DFT results

CaCu5-type Ni5Th, (0001)-plane biaxial strain: +1.5%; DFT (PBEsol); lattice constant a: 4.943 Å; lattice constant c: 3.892 Å; density: 10.60 g/cm³; mean distance to the nearest neighbour: 2.487 Å; shortest distance from Th to its first shell of neighbours: 2.854 Å; longest distance from Th to its first shell of neighbours: 3.146 Å [expt.: unstrained Ni5Th (P6/mmm): a = 4.926, c = 3.985 Å (diffraction)]
ordered Al1.5Ga0.5O3 (space group Cm); DFT (r2SCAN) (remark: without LO-TO splitting); highest zone-center phonon: 823 cm-1
Ta (space group Fm-3m); DFT (PBEsol); density of states within about 0.2 eV of the Fermi level: 1.206 states/eV per atom; mean Fermi velocity: 5.708 10⁵ m/s; energy relative to the bcc structure: 260.8 meV/atom
C15 CaAl2 (space group Fd-3m); DFT (PBE); volume: 21 Å³/atom [expt.: volume 21.49 Å³/atom (diffraction)]
ordered HgS0.5Se0.5 (space group R-3m); r2SCAN+SOC (remark: doubtful: it includes the strain energy of another functional's geometry); formation energy: -0.1 eV/atom
ordered CdS0.5Se0.5 (space group P-4m2); Stillinger-Weber (force field); volume: 26 Å³/atom
chalcopyrite ZnGeAs2 (space group I-42d); DFT (r2SCAN); volume: 22 Å³/atom [expt.: volume 22.40 Å³/atom (diffraction)]
rutile magnesium fluoride (space group P42/mnm), (001)-plane biaxial strain: +3%; DFT (PBE); energy relative to the unstrained cell: 9.206 meV/atom; mean in-plane stress, positive in tension: 4.639 GPa
Cd13Fe (space group C2/m); DFT (PBEsol); magnetic moment: 0.1 μB/atom
ordered Zr0.5Ti0.5MoSi2 (space group Pmm2); DFT (r2SCAN); volume: 16 Å³/atom
Sc2Se2Te (space group R3m); PBE+D2 (remark: doubtful: it includes the strain energy of another functional's geometry); formation energy: -1.5 eV/atom
Ge2SbGaTe5 (space group P3m1); DFT (PBE); density of states within about 0.2 eV of the Fermi level: 0.286 states/eV per atom
anti-CdI2-type dititanium oxide, pressure: 4 GPa; DFT (PBEsol); change in volume: -1.941 %
Nb2TaSrO6 (space group Amm2), uniaxial strain ε = +1.6% along [001]; DFT-LDA; longest distance from Nb to its first shell of neighbours: 2.162 Å; mean transverse strain: -0.356 %
GaB3N3P (space group P3m1); PBE+D3(BJ); volume: 11 Å³/atom
CoNiGeSi (space group Pmm2), -1% biaxial strain in the (100) plane; optB86b-vdW (remark: doubtful: it relaxed to a cell whose proportions differ from the given one's by over 8%); volume: 12 Å³/atom
MoTiN2 (space group P-3m1); WC; mean Fermi velocity: 3.755 10⁵ m/s
Sc2Ge2Te5 (space group P-3m1); r2SCAN+rVV10; calculated smallest direct gap: 0.774 eV
beta-pyrochlore W2CsO6, (001) biaxial strain, ε∥ = +2%, ε⊥ = 0; DFT (PBE); mean distance to the nearest neighbour: 2.114 Å; shortest distance from Cs to its first shell of neighbours: 3.316 Å; longest distance from Cs to its first shell of neighbours: 3.394 Å
Mg3B5C (space group Amm2); revPBE (remark: doubtful: it includes the strain energy of another functional's geometry); formation energy: -0.1 eV/atom
ordered IrPtGe0.5Si1.5 (space group Pm), uniaxial strain ε = +2% along [100]; DFT (r2SCAN); volume: 15 Å³/atom
Al2NiPt (space group P4/mmm); DFT (PBEsol); volume: 13 Å³/atom
Al2RhCo (space group P4/mmm); LDA (VWN); density of states within about 0.2 eV of the Fermi level: 0.434 states/eV per atom; mean Fermi velocity: 3.100 10⁵ m/s; largest spin moment on one atom: 0.000 μB
Zr2TiS6 (space group P-3m1); DFT (PBEsol); density of states within about 0.2 eV of the Fermi level: 0.368 states/eV per atom
Sn3Au (space group Pm-3m); DFT (PBE); bulk modulus: 60 GPa
pyrite-type tin dioxide, pressure: 8 GPa; HSE06@PBE; calculated band gap: 2.6 eV [expt.: SnO2 (P42/mnm) at ambient pressure: band gap 3.59 eV]
WMo (space group Cmmm), -3% biaxial strain in the (100) plane; rSCAN; density of states within about 0.2 eV of the Fermi level: 0.501 states/eV per atom
Al3ScO6 (space group R3), uniaxial strain ε = +3.6% along [0001]; DFT (r2SCAN); energy relative to the unstrained cell: 12.56 meV/atom; uniaxial stress, positive in tension: 12.06 GPa
ordered Mg0.625Zn0.375S0.125Se0.875 (space group R3m), in the Cd5Zn3SSe7 lattice; DFT (PBEsol); mean distance to the nearest neighbour: 2.525 Å; mean distance from the Mg site to its 4 nearest neighbours: 2.575 Å
PdPtTe2Se2 (space group Pm), +2.4% strain along [010], no Poisson relaxation; MACE-MPA-0 (machine-learned potential); energy relative to the unstrained cell: 4.977 meV/atom; uniaxial stress, positive in tension: 2.791 GPa
ordered Zr0.5Ti0.5PdSi2 (space group Pm), (100)-plane biaxial strain: +1%; DFT (r2SCAN); density of states within about 0.2 eV of the Fermi level: 0.266 states/eV per atom; energy relative to the unstrained cell: 1.453 meV/atom; mean in-plane stress, positive in tension: 1.547 GPa
MgZn5O6 (space group Cm); DFT (r2SCAN) (remark: doubtful: it includes the strain energy of another functional's geometry); formation energy: -1.9 eV/atom